compound  space group  case  functional  calculated band gap [eV]  expt.
Ag5PS4Cl2  Amm2  -  PBE0@PBE  3.34  optical gap = 2.71 eV (at room temperature, by diffuse reflectance)
SnBiSbTe4  -  sheet, +3% uniaxial strain in its plane, at right angles to a shortest lattice vector, other dimensions held  HSE06@PBE  0.83  -
CuAlO2  I4mm  at 8 GPa  HSEsol  0.00  -
tetragonal CsAgO  I4/mmm  2 GPa  PBEsol  1.35  -
t-ZrO$_{2}$  -  -  HSE06  5.71  band gap = 5.8 eV (tetragonal)
wurtzite InP  P6$_{3}$mc  ε = +3.6% along [0001], all other strain components zero  PBE0@PBE  1.65  InP (P63mc): band gap = 1.42 eV (nanostructure, 300 K, photoluminescence)
monoclinic ordered GeS$_{0.25}$Se$_{0.75}$  Pm  biaxially strained by -1% in the (001) plane  PBE0  1.81  GeS0.25Se0.75 (alloy, Pnma): band gap = 1.27 eV (nanostructure, diffuse reflectance)
TlI  -  atomically thin sheet, biaxially strained in plane by +3%  r²SCAN+rVV10  3.24  -
Zr2VN3  Immm  -  PBE  0.00  -
GaAs  P63mc  on the lattice of InAs  PBEsol+D3(BJ)  0.00  unstrained GaAs (F-43m): band gap = 1.35 eV (direct)
cubic BaPbTiSnO$_{6}$  F-43m  uniaxial [001] strain of -1.2%  PBE  2.76  -
rutile GeO2  P42/mnm  -  GW (G0W0 from PBE)  3.11  band gap = 4.68 eV (rutile, 10 K, optical absorption)
orthorhombic BaTiO$_{3}$  Amm2  -  GW (G0W0 from PBE)  3.62  BaTiO3 (P4mm): band gap = 3.3 eV (n-type)
monoclinic ordered Sn$_{0.25}$Si$_{0.75}$O$_{2}$  C2  -  LDA  3.29  -
monoclinic CsReN$_{2}$F$_{2}$  C2/c  uniaxial [100] strain of +2%  PBE0@PBE  2.66  -
rhombohedral TiHfCSi  R3m  -  LDA  0.00  -